Simulation summary

| Compound | Symmetry | Case | Functional | Remark | Result | expt. |
|---|---|---|---|---|---|---|
| P-copper tungsten sulfide | - | (001) plane strained biaxially by -1.5% | LDA (VWN) | - | computed band gap E_g 1.15 eV | unstrained Cu2WS4 (I-42m): band gap 2.1 eV (powder, diffuse reflectance) |
| Li4RuMnO6 | C2 | - | PBE+U | - | volume 9.2 A^3/atom | - |
| SiP (silicon phosphide) | - | ultrathin sheet, both in-plane lattice constants changed by +1% | GGA-PBEsol | - | orientationally averaged effective hole mass (harmonic average) 0.485 m_e; energy relative to the unstrained structure 1.936 meV per atom; mean in-plane stress (σ_xx + σ_yy)/2 (negative in compression) 1.057 N/m | - |
| beta-cristobalite silica | I-42d | at 7.5 GPa | HSE06@PBE | - | computed direct band gap 8.400 eV | SiO2 (P42/mnm) at ambient pressure: optical gap 8.75 eV (single crystal, 290 K, optical absorption threshold) |
| Sn3Ge3Si4 | Imm2 | (001) plane strained biaxially by +0.75% | GFN1-xTB (tight binding) | - | volume 25.7 A^3/atom | - |
| Sn (tin) | Immm | - | GGA-PBE | - | electronic DOS in a window of about ±0.4 eV centered on the Fermi energy 0.558 states/eV per atom; total energy relative to the beta-tin structure 19.61 meV per atom | - |
| BiLaO3 | R3c | - | GGA-PBEsol | - | E_form -2.38 eV per atom | - |
| GaAlAsP | Pmm2 | - | GGA-PBEsol | - | maximum first-shell P–neighbour separation r_max 2.380 Å | - |
| In2Ga2NAs3 | R3m | - | PET-OMat-S (machine-learned potential) | - | elastic stiffness c44 28.35 GPa; VRH Poisson's ratio 0.279; empirical Vickers hardness estimate 4.903 GPa; longitudinal acoustic velocity (polycrystalline average) 4.404 km/s; transverse sound velocity v_t of the polycrystalline aggregate 2.439 km/s; θ_D^el 284.0 K | - |
| Ge2SSe | R-3m | - | SevenNet-0 (machine-learned potential) | without LO-TO splitting | ω_max(Γ) 164 cm-1 | - |
| CdF2 (cadmium fluoride) | P3121 | - | DFT-LDA | - | orientationally averaged effective hole mass (harmonic average) 1.642 m_e | - |
| Sr6PbSnO2 | P4/mmm | - | MACE-MPA-0+D3(BJ) (machine-learned potential) | without LO-TO splitting | ω_max(Γ) 335 cm-1 | - |
| BaSnZr2O6 | Pmm2 | (001) plane strained biaxially by -1% | r2SCAN+SOC | - | computed band gap E_g 3.19 eV | - |
| hexagonal close-packed lutetium | - | +3% (0001) biaxial strain, out-of-plane dimension fixed | PET-OMAD-S (machine-learned potential) | - | energy relative to the unstrained structure 17.10 meV per atom; half-trace of the in-plane stress tensor (compression negative) 3.178 GPa | - |
| TaNbV2O10 | P4 | - | SevenNet-0 (machine-learned potential) | - | bulk modulus 91 GPa | - |
| rhombohedral germanium selenide | - | - | MACE-MPA-0 (machine-learned potential) | doubtful: it includes the strain energy of another functional's geometry | relative energy (rocksalt phase = 0) -0.88 meV per atom | - |